Li2CuCl3 [P-3m1], at 9 GPa by PET-OMAD-S+D3(BJ) (machine-learned potential) -> V/N 13.3 Å³ per atom
Mo2ZrN3 [#187] by PET-MAD-S 1.6 (machine-learned potential) -> Hill-averaged shear modulus GH 140.9 GPa, polycrystalline Young's modulus (Hill) 357.6 GPa, energy relative to the ordered P-3m1 structure 3.101 meV per atom
NdGeSi [#74], (001)-plane biaxial strain: -1.5% by PBE -> V/N 21.6 Å³ per atom
Fe7PtPd6 [#123], (001)-plane biaxial strain: +0.75% by PBEsol -> εzz (z normal to the (001) plane) -0.765 %
MgSnS2, two-dimensional structure, uniaxial strain εxx = +4%, x ∥ shortest lattice vector by GLLB-SC -> calculated band-gap energy 2.79 eV
HfNiSi2 [#31], (001)-plane biaxial strain: +1% by PBEsol -> distance from Ni to its farthest first-shell neighbor 2.572 Å, εzz (z normal to the (001) plane) -0.767 %
Cd4HfSnO8 [P2/m], at 5 GPa by TPSS -> average electron effective mass 0.20 m_0
PbCd2S3 [#9], atomic ordering with Cc symmetry by PBEsol -> V/N 26.9 Å³ per atom
Ga2GeSiO7 [#8] by SCAN -> average electron effective mass 0.33 m_0
InP (indium phosphide) [#166] by LDA -> Hill-averaged shear modulus GH 33.13 GPa, polycrystalline Young's modulus (Hill) 84.86 GPa, elastic constant C11 112.5 GPa, elastic constant C12 41.97 GPa, elastic constant C13 30.68 GPa; vs measured: InP (F-43m): shear modulus = 34.3 GPa (isotropic average of measured elastic constants), Young's modulus = 86 GPa
NbWS2Se2 [#156] by PBE+D3(BJ) -> elastic constant C33 72.05 GPa, elastic constant C44 15.69 GPa, Drude plasma energy ħω_p averaged over directions 2.145 eV, ab-plane unscreened plasma frequency 2.548 eV, bare c-axis plasma frequency ωp,c 0.905 eV, product of resistivity and electron mean free path, averaged over directions 29.13 10⁻¹⁶ Ω m²
YSi2TaO8 [#119] by PBE0@PBE -> calculated min. direct gap 6.437 eV